## InGa2AsSb2 (P3m1), (11-20) surface, 8.6 Å film
PBE+D4 results
E_vac − E_CBM: 3.80 eV

## MgZn3O4 (Pm), N substituting for O (site 4 of 4), 25% N
DFT-r2SCAN results
remark: doubtful: the moment doesn't fit the electron count, so bands are partly filled on this k-mesh
net spin magnetization integrated over the cell: 0.714 Bohr magnetons
maximum atom-resolved spin moment: 0.333 Bohr magnetons

## KNbO3 (Pm-3m)
DFT-PBE results
lattice constant a: 4.026 angstrom
density ρ: 4.582 g/cm³
average nearest-neighbor distance: 2.180 angstrom
mean interatomic distance between niobium and its 6 nearest neighbouring atoms: 2.013 angstrom
experiment: a = 4.023 Å (cubic), density 4.634 g/cm³ (cubic perovskite, calculated from crystal structure)

## CdO (Fm-3m), neutral O vacancy, 32-atom cell
DFT-r2SCAN results
mean radial shift ⟨Δr⟩ of the defect's first neighbours (negative if inward): -0.022 angstrom
largest host-atom relaxation distance: 0.022 angstrom

## TiAgZn3P4 (P-43m), C substituting for P, 1 in 16
DFT-PBE results
energy of substitution: 2.74 eV

## 2H beta-GaSe, 2D sheet, 1 ML
HSE06+D3(BJ) results
calculated direct band gap: 3.056 eV
experiment: bulk GaSe (P63/mmc): smallest direct gap 1.97 eV (powder, diffuse reflectance)

## ordered Hf0.5Ti0.5Se2 (P-3m1), neutral Hf vacancy defect, 24-atom supercell
PBE+D3(BJ) results
mean radial shift ⟨Δr⟩ of the defect's first neighbours (negative if inward): -0.040 angstrom
largest host-atom relaxation distance: 0.045 angstrom

## Cd2HgSe3 (P3m1)
PET-OMat-S (machine-learned potential) results
elastic tensor component C44: 13.02 GPa
Hill-averaged Poisson ratio: 0.345
longitudinal wave velocity of the polycrystalline aggregate: 3.227 km s⁻¹
transverse sound velocity vt of the polycrystalline aggregate: 1.569 km s⁻¹
Debye temperature from elastic constants: 168.5 K

## Cu2O (P42/nnm), Mn atom occupying a Cu lattice site, 1-in-16 doping, with -1.5% equibiaxial strain parallel to (001)
DFT-PBEsol results
remark: doubtful
maximum atom-resolved spin moment: 3.175 Bohr magnetons

## SiO2 (C2221), (110) surface, 13.1 Å thick film
HSE06@PBE results
calculated direct band gap: 3.990 eV
experiment: bulk SiO2 (P42/mnm): optical gap 8.75 eV (single crystal, 290 K, optical absorption threshold)

## Al3As2Sb (P3m1), (11-20) surface, 4.2 Å thick film
HSE06@PBE results
ionization energy: 5.83 eV

## PdSeS (P21/c), (010) surface, 5.8 Å thick film
DFT-PBE results
E_vac − E_CBM: 4.62 eV